Formula & Space group & Case & Theory & Remark & Result & observed \\
\hline
Ba2CsI2P & P-6m2 & +1.12% shear strain between [0001] and [11-20] & LDA & - & lowest optical phonon at the zone centre (negative if imaginary) 38.51 cm⁻¹ & - \\
CsCl-type rubidium bromide & Pm-3m & - & GGA-PBEsol & without LO-TO splitting & highest zone-center phonon 76 cm-1 & RbBr (Fm-3m): highest zone-centre phonon = 88 cm⁻¹ (film, far-infrared transmission) \\
As3Ga5N2 & C2 & -1% biaxial strain in the (100) plane & GGA-PBEsol & - & energy relative to the unstrained cell 1.910 meV/atom; mean in-plane stress, positive in tension -1.764 GPa & - \\
MnRhS4 & P21/c & - & GGA-PBEsol & - & volume 13.7 Å³/atom & - \\
Co & Fm-3m & - & LDA & - & elastic constant C11 392.1 GPa; elastic constant C12 228.8 GPa; elastic constant C44 195.9 GPa; Poisson's ratio (Hill average) 0.291; longitudinal speed of sound in a polycrystal 6.917 km/s; transverse speed of sound in a polycrystal 3.758 km/s & C11 = 225 GPa (298 K), C12 = 160 GPa (298 K), C44 = 92 GPa (298 K), Poisson's ratio = 0.337 (β (fcc), 298 K); Co (P63/mmc): longitudinal speed of sound = 5.73 km/s (polycrystal), transverse speed of sound = 3.1 km/s (293 K) \\
GaRu3 & I4/mmm & - & GGA-PBEsol & - & density 11.46 g/cm³; mean distance to the nearest neighbour 2.621 Å; lattice constant a 3.706 Å; lattice constant c 7.865 Å; mean distance from the Ru site to its 12 nearest neighbours 2.675 Å & - \\
O6Si2Ti & C2 & +2% uniaxial strain along [010] & GW (G₀W₀@PBE) & - & calculated band gap 7.23 eV & - \\
CoFeMnNi5 & P4/mmm & on the lattice of MnFePtNi5 & LDA & - & largest spin moment on one atom 2.886 μB & - \\
R8 Ge & R-3 & -1.5% biaxial strain in the (11-20) plane & GFN1-xTB (tight binding) & - & volume 22.0 Å³/atom & unstrained Ge (Fd-3m): volume = 22.64 Å³/atom (298 K, diffraction) \\
InO3Sc & R32 & - & GGA-PBEsol & doubtful & hole mass (harmonic mean over directions) 1.384 m_e & - \\
ScSiZn & P-6m2 & on the lattice of ScAuSi & GGA-PBE & - & calculated band gap 0.00 eV & - \\
BaSrZr2O6 & Cmmm & - & GGA-PBEsol & - & energy relative to the Fm-3m structure -9.46 meV/atom & - \\